{"compound": "thortveitite-type indium germanate", "system": "at 12 GPa", "method": "revPBE", "atomic volume [A^3/atom]": 13, "measured": "In2Ge2O7 (C2/m) at ambient pressure: volume 12.73 Å³/atom (300 K, diffraction)"}
{"compound": "kutnahorite (CaMnC2O6)", "method": "PBEsol", "atomic volume [A^3/atom]": 11}
{"compound": "SnGeSb2S5", "space_group": "R3m", "method": "rev-vdW-DF2", "atomic volume [A^3/atom]": 24}
{"compound": "Pb2SnTe4", "space_group": "Ama2, orthorhombic", "method": "MACE-MPA-0 (machine-learned potential)", "atomic volume [A^3/atom]": 38}
{"compound": "cubic barium titanate", "space_group": "Pm-3m, cubic", "system": "+1% uniaxial strain along [110]", "method": "PW91+U", "atomic volume [A^3/atom]": 13, "measured": "unstrained BaTiO3 (Pm-3m): volume 12.86 Å³/atom (diffraction)"}
{"compound": "Ru2MnSn", "space_group": "Fm-3m", "method": "LDA", "remark": "not the ground state", "atomic volume [A^3/atom]": 14}
{"compound": "SnGeN2", "space_group": "Ima2, orthorhombic", "system": "+1.5% biaxial strain in the (001) plane", "method": "SevenNet-l3i5 (machine-learned potential)", "atomic volume [A^3/atom]": 15}
{"compound": "Li2PtGa", "space_group": "F-43m, cubic", "method": "PBE", "atomic volume [A^3/atom]": 14, "measured": "volume 13.97 Å³/atom (diffraction)"}